[DFT (PBE)] rhombohedral ordered CdS0.6Se0.2Te0.2 in R3m, no. 160 (remark: doubtful: it includes the strain energy of another functional's geometry): energy of formation = -0.57 eV per atom
[DFT (PBEsol)] Ir4NiPd3Ge3Si5 in Pm: energy of formation = -0.59 eV per atom
[WC] orthorhombic TiPtNiAl3 in Amm2, no. 38 (remark: doubtful: it includes the strain energy of another functional's geometry): energy of formation = -0.65 eV per atom
[PBE+D2] Ga2S2Se in Cc (remark: doubtful: it includes the strain energy of another functional's geometry): energy of formation = -0.68 eV per atom
[PET-MAD-S 1.6 (machine-learned potential)] trigonal ordered Cd0.5Mg0.5Te in P3m1, no. 156: energy of formation = -0.84 eV per atom
[PET-MAD-S 1.6 (machine-learned potential)] 3R-TaS2 in R3m, sheet, 1 layer (remark: doubtful: it includes the strain energy of another functional's geometry): energy of formation = -1.20 eV per atom
[DFT (PBE)] trigonal platinum diarsenide (PtAs2) in P-3m1, no. 164: energy of formation = -0.20 eV per atom [measured: PtAs2 (Pa-3): formation enthalpy -176 kJ/mol (give or take 0.051, at 298 K, from decomposition pressures by torsion effusion)]
[DFT (PBEsol)] zincblende mercuric telluride (remark: doubtful): energy of formation = -0.17 eV per atom [measured: formation enthalpy -7.6 kcal/mol (298 K)]
[r2SCAN+D3(BJ)] γ-indium monoselenide in R3m, no. 160 (remark: doubtful: it includes the strain energy of another functional's geometry): energy of formation = -0.67 eV per atom [measured: formation enthalpy -0.6115 eV/atom (rhombohedral, 298 K)]
[SCAN] orthorhombic ordered Sn0.25Ge0.5Si0.25O2 in Pmmn, no. 59 (remark: doubtful: it includes the strain energy of another functional's geometry): energy of formation = -2.07 eV per atom
[DFT (PBEsol)] orthorhombic ZrSnHf4O12 in I222, no. 23: energy of formation = -2.84 eV per atom
[PBE+D4] δ-GaSe in P63mc, sheet, 1 layer: energy of formation = -0.48 eV per atom
[MACE-MPA-0 (machine-learned potential)] orthorhombic RhPtO4 in Pmmm, no. 47: energy of formation = -0.78 eV per atom
[MACE-MPA-0 (machine-learned potential)] rhombohedral La2ScAlO6 in R-3, no. 148: energy of formation = -3.56 eV per atom
[DFT (PBE)] orthorhombic Si2P2O in Cmc2_1, no. 36: energy of formation = -0.80 eV per atom
[MACE-MPA-0 (machine-learned potential)] trigonal PbAs2O6 in P-31m, no. 162: energy of formation = -1.45 eV per atom
[DFT (PBEsol)] Al2BN3, 2D sheet: energy of formation = -0.90 eV per atom
[DFT (PBEsol)] hexagonal NbAl in P-6m2, no. 187 (remark: doubtful: it includes the strain energy of another functional's geometry): energy of formation = -0.18 eV per atom
[DFT (PBEsol)] orthorhombic MnRuP2 in Pmn2_1, no. 31: energy of formation = -0.67 eV per atom
[PET-MAD-S 1.6 (machine-learned potential)] ordered GeTe0.5Se0.5, 2D sheet (remark: doubtful: it relaxed to a cell whose proportions differ from the given one's by over 8%): energy of formation = -0.04 eV per atom
[MACE-MPA-0 (machine-learned potential)] monoclinic HfSiN2O in Cc, no. 9: energy of formation = -1.89 eV per atom
[WC] tetragonal TiNbC2 in P4/mmm, no. 123 (remark: doubtful: it includes the strain energy of another functional's geometry): energy of formation = -0.82 eV per atom
[rev-vdW-DF2] rhombohedral GeBiSbTe4 in R3m, no. 160, 2D sheet, 1L nanosheet: energy of formation = -0.09 eV per atom
[r2SCAN+rVV10] Fe2PtPd in I4/mmm (remark: doubtful: it includes the strain energy of another functional's geometry): energy of formation = -0.23 eV per atom